Formula & Space group & Method & Result & observed \\
\hline
orthorhombic Ag$_2$SO$_4$ & - & HSEsol & lattice parameter a 5.623 Å; unit cell dimension b 10.776 Å; cell parameter along the c axis 12.393 Å & a = 5.796, b = 10.224, c = 12.667 Å (diffraction, on the paper's own axes) \\
ReCl$_3$ & R$\bar{3}$m & r2SCAN+D4 & lattice parameter a 10.235 Å; cell parameter along the c axis 20.692 Å & a = 10.33, c = 20.36 Å (single crystal, high-temperature form, hexagonal axes, X-ray diffraction) \\